Computed values

crystal  symmetry  case  theory  remark  result  expt.
Ba2SrTi3O9  Cmmm  at 10 gigapascals  MACE-MPA-0 (machine-learned potential)  -  volume per atom 12.2 A^3/atom  -
MoRu  P4/mmm  constrained to the NbRu lattice  revPBE+SOC  -  DOS near EF (about ±0.2 eV) 1.684 states/eV per atom; average band velocity magnitude at EF 3.767 10⁵ m/s  -
SiP2O7  P63/m  -  PBE  -  orientationally averaged effective hole mass (harmonic average) 1.882 m_e  -
Nb6AsP5  Imm2  uniaxial [010] strain of +0.8%  PBEsol  -  maximum distance from Nb to its first-shell neighbors 2.584 Å; avg. transverse strain εT -0.259 %  -
ordered Sc0.6In0.4N  R-3m  +1.6% (0001) biaxial strain  CHGNet 0.3.0 (machine-learned potential)  -  volume per atom 12.3 A^3/atom  -
RuPtMn2  F-43m  -  MACE-MPA-0 (machine-learned potential)  not the ground state  C11 97.37 GPa; C12 179.2 GPa; C44 55.41 GPa  -
ordered Hg0.5Zn0.5Se0.25S0.25Te0.5  P3m1  -  CHGNet 0.3.0 (machine-learned potential)  -  volume per atom 29.2 A^3/atom  -
SnO  -  sheet  PBE  -  lattice parameter a 3.857 Å; mean nearest-neighbour distance 2.256 Å; z_max − z_min of the atomic positions 2.342 Å  -
Sr2TiSnO6  P4/mmm  -  LAK  doubtful: it includes the strain energy of another functional's geometry  E_form -3.02 eV atom⁻¹  -
Ge4N4OS  Cm  -  PBE+D2  -  orientationally averaged effective hole mass (harmonic average) 2.166 m_e  -
Hg2PBr  R3m  on the lattice of Hg2PCl  PBEsol  -  theoretical band gap Eg 0.00 eV  -
Mg2PdZn  P4/mmm  +1% uniaxial strain along [001]  PBE  -  volume per atom 17.1 A^3/atom  -
HfTa4C5  Immm  uniaxial [001] strain of -1%  PBE  -  volume per atom 11.4 A^3/atom  -
Nb3WO8  Cmmm  +0.75% biaxial strain in the (100) plane  CHGNet 0.3.0 (machine-learned potential)  doubtful: it relaxed to a cell whose proportions differ from the given one's by over 8%  volume per atom 12.6 A^3/atom  -
ordered WS0.75Se1.25  Cm  ordering with Cm symmetry, 50% of pairs unlike  r2SCAN+rVV10  doubtful: it includes the strain energy of another functional's geometry  E_form -0.74 eV atom⁻¹  -
ordered Si0.5Ge0.5  Imm2  -  r2SCAN  -  E_form 0.02 eV atom⁻¹  -
CdGeN2  P3m1  +3% biaxial strain in the (10-10) plane, other dimensions held  MACE-MPA-0 (machine-learned potential)  -  energy difference ΔE with respect to the unstrained lattice 22.27 meV/atom; mean biaxial stress (tension positive) 7.852 GPa  -
zinc-blende GaN  F-43m  +1.5% (001) biaxial strain  PBE  -  energy difference ΔE with respect to the unstrained lattice 3.964 meV/atom; mean biaxial stress (tension positive) 3.545 GPa  -
WMoSe4  P-6m2  -1.2% biaxial strain in the (0001) plane  rev-vdW-DF2  -  volume per atom 20.2 A^3/atom  -
AgZr2  I4/mmm  -  MEAM (force field)  -  volume per atom 21.2 A^3/atom  volume 21.08 Å³/atom (diffraction)
ordered Sn0.75Ge0.25O  Cm  -  LDA  doubtful: it includes the strain energy of another functional's geometry  E_form -1.20 eV atom⁻¹  -
ordered Hf0.25Zr0.5Ti0.25Se2  I-42m  -  PBEsol  doubtful: the gap is so narrow that the bands may be inverted  average electron effective mass 1.06 m_e  -
RuIn3  P42/mnm  uniaxial [001] strain of -1.5%  r2SCAN  -  lattice parameter a 7.063 Å; lattice constant c 7.197 Å; ρ_calc 8.243 g/cm^3; mean nearest-neighbour distance 2.673 Å; minimum first-shell distance around In 2.668 Å; maximum distance from In to its first-shell neighbors 2.777 Å  unstrained RuIn3 (P42/mnm): a = 6.995, c = 7.236 Å (powder X-ray diffraction)
W2MoNbS8  P3m1  -  SevenNet-0 (machine-learned potential)  doubtful: it includes the strain energy of another functional's geometry  E_form -0.88 eV atom⁻¹  -